{"compound": "SrTiO3 (strontium titanate)", "space_group": "P4/mbm", "method": "GGA-PBEsol", "computed VBM–CBM gap [eV]": 1.9, "measured": "SrTiO3 (Pm-3m): band gap = 3.2 eV (powder, photoelectrochemical photocurrent spectrum)"}